First-principles data

## Au$_2$ZnSnTe$_4$ [I$\bar{4}$2m]
BEEF-vdW results
formation energy: -0.2 eV per atom

## Sr2Ca2Sb2S [I4/mmm]
LDA (VWN) results
hole conductivity effective mass (directional harmonic mean): 0.310 m0

## Cd$_2$HfO$_4$ [C2/m], +2.25% biaxial (001) strain at constant perpendicular cell length
HSE06 hybrid DFT results
computed smallest direct gap: 3.068 eV
strain energy: 8.136 meV/atom
mean in-plane normal stress in the tension-positive convention: 3.963 GPa

## HfZrTiS6 [Cm], +1.2% uniaxial strain along [010]
r2SCAN+D3(BJ) results
unit-cell parameter a: 13.12 Å
b: 3.620 Å
length of lattice vector c: 8.496 Å
mass per unit volume: 4.354 g cm⁻³
average nearest-neighbour interatomic distance: 2.481 Å
minimum first-shell coordination distance d$_{min}$ of Zr: 2.528 Å

## BaPdLiGa [R3m], at the lattice parameters of BaPdCuGa
DFT-LDA results
computed band gap: 0.0 eV

## VMnIrPt [Pmmm]
r2SCAN meta-GGA results
remark: doubtful
computed band gap: 0.0 eV

## TiSi$_3$C$_4$ [Amm2]
GFN1-xTB (tight binding) results
min. optical phonon freq. at Γ (imag. as negative): 161.8 1/cm

## SiO$_2$ [C222$_1$], under uniaxial strain of +4.5% in the [001] direction, other dimensions fixed
r2SCAN meta-GGA results
remark: doubtful: the cell's symmetry or starting geometry may have kept it from a lower structure; without LO-TO splitting
maximum zone-center phonon frequency (no LO-TO splitting): 1249 1/cm
lab value: unstrained SiO2 (rutile (stishovite), P42/mnm): highest zone-centre phonon 967 cm⁻¹ (Raman scattering)

## Al$_3$PAsSb [C222$_1$]
r2SCAN+D3(BJ) results
remark: doubtful: it includes the strain energy of another functional's geometry
formation energy: -0.5 eV per atom

## NbMoN [P4/nmm]
r2SCAN meta-GGA results
unit-cell parameter a: 3.091 Å
length of lattice vector c: 7.797 Å
mass per unit volume: 9.045 g cm⁻³
average nearest-neighbour interatomic distance: 2.169 Å
lab value: a = 3.095, c = 7.799 Å

## CaFe$_2$SiP [I4mm]
MACE-MPA-0 (machine-learned potential) results
cell volume per atom: 15 Å^3/atom

## tetragonal Ag<sub>4</sub>Rb<sub>3</sub>KSe<sub>4</sub> [I4mm], [001], [110] shear strain component = +5.4%
r2SCAN meta-GGA results
strain energy: 2.460 meV/atom
shear stress: 0.523 GPa

## ScAgSeTe [R-3m]
MACE-MPA-0 (machine-learned potential) results
cell volume per atom: 25 Å^3/atom

## Au$_6$MgAl [Fm$\bar{3}$m]
PET-OMat-S (machine-learned potential) results
Hill-averaged shear modulus G$_H$: 15.65 GPa
E$_{Hill}$: 45.03 GPa
elastic stiffness constant C$_{11}$: 135.5 GPa
elastic stiffness constant C$_{12}$: 115.3 GPa
elastic stiffness constant C$_{44}$: 21.04 GPa
Voigt-Reuss-Hill Poisson ratio ν$_{VRH}$: 0.439

## B3 BeSe, [001]–[110] shear strain: +4.5%
GFN1-xTB (tight binding) results
strain energy: 9.420 meV/atom
shear stress: 3.951 GPa

## Ni$_2$CuGa$_4$ [I4/mmm]
HSE06 hybrid DFT results
density of states within about 0.2 eV of the Fermi energy: 0.233 states/eV per atom

## SiSTe [R-3m], -1.5% biaxial strain in the (0001) plane
rVV10 results
density of states within about 0.2 eV of the Fermi energy: 0.437 states/eV per atom
strain energy: 5.134 meV/atom
mean in-plane normal stress in the tension-positive convention: -2.449 GPa

## Mg$_3$Pd$_2$In [P4/mmm]
GGA-PBEsol results
ρ$_{0λ}$ within the basal plane: 10.47 10⁻¹⁶ Ω m²
c-axis resistivity–mean free path product: 11.50 10⁻¹⁶ Ω m²
Voigt-Reuss-Hill Poisson ratio ν$_{VRH}$: 0.400
longitudinal wave speed c$_L$ in a polycrystal: 3.665 km s⁻¹
shear sound speed (polycrystalline): 1.498 km s⁻¹
Debye temperature from elastic constants: 193.8 K

## Cd$_5$STe$_4$ [I$\bar{4}$]
r2SCAN meta-GGA results
remark: doubtful
static dielectric constant: 11

## monoclinic Ga$_2$S$_3$ [Cc], 2 GPa
r2SCAN meta-GGA results
min. optical phonon freq. at Γ (imag. as negative): 73.31 1/cm
one-third of the trace of the high-frequency dielectric tensor: 5.644
n$_{avg}$ (long-wavelength limit, mean over directions): 2.376
lab value: Ga2S3 (γ, F-43m) at ambient pressure: electronic permittivity 5.8 (298 K, infrared reflectivity)

## CoCu3 [R-3m], on the lattice of CoPt3
GGA-PBEsol results
magnetic moment per atom: 0.4 μ_B/atom

## Ge3SSeTe [Cm]
optB88-vdW results
cell volume per atom: 26 Å^3/atom

## Sn$_3$Ge$_2$S$_{10}$ [P$\bar{3}$m1], -2.4% biaxial (0001) strain at constant perpendicular cell length
r2SCAN meta-GGA results
computed smallest direct gap: 1.285 eV

## gamma-MoC [P$\bar{6}$m2]
HSE06 hybrid DFT results
min. optical phonon freq. at Γ (imag. as negative): 535.6 1/cm